La4PtSe3 (Cmmm) (+0.5% axial strain in the [010] direction) was studied in DFT (r2SCAN), where its volume equals 28.7 Å³ per atom.
Within DFT (r2SCAN), Sc3TaSn2 (P-3m1) is found to have a volume of 21.2 Å³ per atom.
Ti4Ag3AuZn8 (I4/mmm) was studied in DFT (PBEsol), where its volume equals 15.3 Å³ per atom.
C6H10F6N2Si (P2/c) (at p = 8 GPa) was studied in r2SCAN+D3(BJ), where its volume equals 7.4 Å³ per atom. Experiment gives C6H10F6N2Si (P2/c) at ambient pressure a volume of 9.40 Å³/atom (100 K, diffraction).
CuAl2-type FeSn2 (biaxially strained by -1.6% in the (001) plane) was studied in DFT (PBEsol), where its volume equals 17.7 Å³ per atom. Experiment gives unstrained FeSn2 (I4/mcm) a volume of 18.92 Å³/atom (295 K, diffraction).
CsRbMgCrH6 (P3m1) (no spin) was studied in DFT (PBEsol), where its volume equals 16.3 Å³ per atom.
Within PET-OMat-S+D3(BJ) (machine-learned potential), C20H18F2N2O4 (P-1) (at p = 1 GPa) (remark: doubtful) is found to have a volume of 8.4 Å³ per atom.
Within DFT (r2SCAN), alpha-Bi2O3 (P21/c) is found to have a volume of 16.6 Å³ per atom. As measured, Bi2O3 (P21/c) has a volume of 16.47 Å³/atom (diffraction).
Pb2Sn2S3Se (R-3m) was studied in DFT (r2SCAN), where its volume equals 26.3 Å³ per atom.
Within DFT (PBEsol), CrSn2 (P6222) (+1.5% biaxial strain in the (0001) plane) is found to have a volume of 20.0 Å³ per atom. Experiment gives unstrained CrSn2 (Fddd) a volume of 19.60 Å³/atom (diffraction).
Within PET-OMat-S (machine-learned potential), EuSrTi2O6 (I-42m) (at p = 4 GPa) is found to have a volume of 11.9 Å³ per atom.
Pt4Cu3Al (I4/mmm) was studied in vdW-DF2, where its volume equals 15.3 Å³ per atom.
AgSnAs (R-3m) was studied in r2SCAN+rVV10, where its volume equals 23.0 Å³ per atom.
Pb2H4O2SSe (Pc) was studied in rVV10, where its volume equals 17.5 Å³ per atom.
Within DFT (r2SCAN), MgLu2S3 (P-3m1) is found to have a volume of 18.9 Å³ per atom.
Within non-SCC DFTB (tight binding), SiO2 (P6322) (-2.4% axial strain in the [11-20] direction) is found to have a volume of 14.3 Å³ per atom. In the lab, unstrained SiO2 (P3221) shows a volume of 12.57 Å³/atom (diffraction).
Within DFT (r2SCAN), CoPd2IrGe8 (C2) is found to have a volume of 16.2 Å³ per atom.
CrFe3 (R-3m) was studied in WC, where its volume equals 11.0 Å³ per atom.
C15 UMn2 was studied in SevenNet-l3i5 (machine-learned potential), where its volume equals 14.6 Å³ per atom. In the lab, it shows a volume of 15.36 Å³/atom (diffraction).
ZrSi2 (P6222) was studied in DFT (r2SCAN), where its volume equals 16.6 Å³ per atom. Experiment gives ZrSi2 (Cmcm) a volume of 16.71 Å³/atom (diffraction).
Ag2Cu3CoSn2 (Pm) (at p = 6 GPa) was studied in DFT (PBEsol), where its volume equals 14.4 Å³ per atom.
Within rev-vdW-DF2, SnV2S5Te (P3m1) (biaxially strained by +1% in the (0001) plane) is found to have a volume of 20.0 Å³ per atom.
Within MACE-MPA-0 (machine-learned potential), Ag2Bi2SeS5 (Cm) (at p = 3 GPa) is found to have a volume of 24.2 Å³ per atom.
Within EAM (force field), hexagonal close-packed Al (-0.8% axial strain in the [0001] direction) is found to have a volume of 17.0 Å³ per atom. Measurements on unstrained Al (Fm-3m) find a volume of 16.41 Å³/atom (diffraction).
Within r2SCAN+D3(BJ), 1T-VS2 (at p = 1.5 GPa) is found to have a volume of 16.3 Å³ per atom.
Within BEEF-vdW, BaNiCl6 (R-3m) (at 1 GPa) is found to have a volume of 25.3 Å³ per atom.
Within DFT (r2SCAN), beta1-Ni3Si (biaxially strained by +1% in the (110) plane) is found to have a volume of 10.5 Å³ per atom.
Within DFT (PBEsol), NaGaAsH (P63mc) is found to have a volume of 18.3 Å³ per atom.
Hf2MnOs3 (R-3m) was studied in DFT (PBEsol), where its volume equals 15.8 Å³ per atom.
MgZn5Se2Te4 (P3m1) (biaxially strained by -2.4% in the (0001) plane) was studied in hybrid DFT (HSE06), where its volume equals 26.8 Å³ per atom.
Ce2PtRh5B2 (I4/mmm) was studied in MACE-MPA-0 (machine-learned potential), where its volume equals 15.3 Å³ per atom.
Ti5MoCo4 (P4/mmm) (+2.25% biaxial strain in the (001) plane) was studied in EAM (force field), where its volume equals 14.9 Å³ per atom.